First-principles data

cubic CaZrO3 in Pm-3m
functional: PBE
V/N: 14.1 Å³ per atom
experimental value: volume = 12.99 Å³/atom (diffraction)

ZrTiSe3Te, sheet
functional: PBEsol
remark: doubtful
WF: 5.11 eV

monoclinic ordered GeS₀.₅Se₀.₅ in P2₁/m, #11, under uniaxial strain of -2.4% in the [100] direction, other dimensions fixed
functional: PBE
electron effective mass: 0.23 mₑ

orthorhombic Hf₂Zr₂NbC₃N₂ in Imm2, #44, (100) biaxial strain, ε = -1.5%
functional: PBEsol
V/N: 11.6 Å³ per atom

Al2NP in P3m1, +1% biaxial strain in the (11-20) plane
functional: PBE
theoretical band gap: 0.00 eV

tetragonal bismuth oxytelluride in I4/mmm, #139
functional: PBE
density of states within about 0.2 eV of the Fermi energy: 0.048 states/eV per atom

SnGe in P63mc
functional: LDA
formation enthalpy: 0.05 eV atom⁻¹

orthorhombic lutetium niobate in Pmc2₁, #26
functional: RPBE
theoretical band gap: 2.89 eV